Computed values

Within DFT-PBEsol, Mg$_{3}$La$_{2}$ (C2/m) (remark: doubtful: the cells may differ in a second way, such as a distortion that only some of them made, so their differences needn't come from the stated change) is found to have a cell volume per atom of 28 Å3/atom.
Within PBEsol+D3(BJ), ordered Na$_{1.25}$Li$_{0.75}$O (P$\bar{4}$3m) is found to have a cell volume per atom of 12 Å3/atom.
KAgSbCl$_{6}$ (C2) was studied in DFT (r2SCAN), where its cell volume per atom equals 31 Å3/atom.
HfTiAu2 (P4mm) (at 10 GPa) was studied in hybrid DFT (HSE06), where its cell volume per atom equals 17 Å3/atom.
CuAgHgI$_{4}$ (I$\bar{4}$) was studied in rVV10, where its cell volume per atom equals 36 Å3/atom.
Within SOGGA11, Al$_{4}$AuCu (I422) is found to have a cell volume per atom of 17 Å3/atom.
Bi$_{3}$AsSe$_{6}$ (R3m) was studied in GFN1-xTB (tight binding), where its cell volume per atom equals 25 Å3/atom.
InVO4 (I41/a) was studied in DFT (r2SCAN), where its cell volume per atom equals 11 Å3/atom. As measured, InVO4 (Cmcm) has a volume of 13.53 Å³/atom (diffraction).
Within DFT (r2SCAN), ordered Hg$_{0.25}$Cd$_{0.75}$Te (Amm2) is found to have a cell volume per atom of 35 Å3/atom.
Sr$_{3}$La$_{3}$AlGa$_{2}$Si$_{3}$ (C2) was studied in DFT (r2SCAN), where its cell volume per atom equals 28 Å3/atom.
Within hybrid DFT (HSE06), Pt$_{3}$Pd$_{2}$ (P$\bar{3}$m1) is found to have a cell volume per atom of 15 Å3/atom.
BaCu$_{2}$BP (I4mm) was studied in HISS, where its cell volume per atom equals 18 Å3/atom.
LiAuSn (P6$_{3}$/mmc) was studied in DFT (LDA), where its cell volume per atom equals 18 Å3/atom. Measurements on LiAuSn (P63/mmc) find a volume of 19.01 Å³/atom (diffraction).
Within optPBE-vdW, ScZrN2 (P4/mmm) (-0.5% uniaxial strain along [110]) is found to have a cell volume per atom of 12 Å3/atom.
Within DFT-PBEsol, BaSnS$_{3}$ (R$\bar{3}$c) is found to have a cell volume per atom of 25 Å3/atom.
Within EAM (force field), Au$_{3}$Cu (P6$_{3}$/mmc) is found to have a cell volume per atom of 16 Å3/atom. Experiment gives Au3Cu (Pm-3m) a volume of 15.58 Å³/atom (diffraction).
HfTi$_{2}$C$_{3}$ (P$\bar{3}$m1) (at 5 GPa) was studied in PET-MAD-S 1.6 (machine-learned potential), where its cell volume per atom equals 13 Å3/atom.
calcium carbide-III (C2/m) was studied in hybrid DFT (HSE06), where its cell volume per atom equals 16 Å3/atom. As measured, CaC2 (P-1) has a volume of 16.32 Å³/atom (diffraction).
Within DFT (r2SCAN), Mg3Y2Hf (P4/mmm) is found to have a cell volume per atom of 25 Å3/atom.
Within PET-OMAD-S (machine-learned potential), Al$_{2}$SSe$_{2}$ (Cc) is found to have a cell volume per atom of 24 Å3/atom.
Within r²SCAN+SOC, PbMgCd$_{2}$Zn$_{2}$Se$_{6}$ (Cm) is found to have a cell volume per atom of 27 Å3/atom.
MgAgCl$_{3}$ (R$\bar{3}$) (+3% biaxial strain parallel to (0001)) was studied in PBEsol+D3(BJ), where its cell volume per atom equals 21 Å3/atom.
Within vdW-DF2, Zr$_{3}$TiP$_{2}$Se$_{4}$ (Pm) is found to have a cell volume per atom of 24 Å3/atom.
Ga$_{3}$AsSb$_{2}$ (P3m1) was studied in MACE-MPA-0 (machine-learned potential), where its cell volume per atom equals 28 Å3/atom.
Within rigid-ion Morse (force field), Sc$_{2}$ZnO$_{4}$ (R3m) (at 12 GPa) is found to have a cell volume per atom of 12 Å3/atom.
Within DFT-PBEsol, Mo (Pm-3n) is found to have a cell volume per atom of 16 Å3/atom. As measured, Mo (Im-3m) has a volume of 15.59 Å³/atom (diffraction).
Within DFT-PBEsol, HfCuAl2 (C2/m) is found to have a cell volume per atom of 16 Å3/atom.
MgCdZn$_{2}$TeS$_{3}$ (Cm) was studied in PET-OMAD-S (machine-learned potential), where its cell volume per atom equals 23 Å3/atom.
MnCo4Pd (P2/m) was studied in DFT (r2SCAN), where its cell volume per atom equals 12 Å3/atom.
Ca$_{3}$InO (Pm$\bar{3}$m) (at 4 GPa) was studied in DFT (r2SCAN), where its cell volume per atom equals 22 Å3/atom.
Within MACE-MPA-0 (machine-learned potential), triiron silicide (Fm$\bar{3}$m) ([110] axis strained uniaxially by -2.4%) is found to have a cell volume per atom of 11 Å3/atom. In experiments on unstrained Fe3Si (Fm-3m), the volume is 11.24 Å³/atom (diffraction).
indium monosulfide (Pnnm) was studied in DFT-PBEsol, where its cell volume per atom equals 23 Å3/atom. As measured, InS (Pnnm) has a volume of 23.29 Å³/atom (diffraction).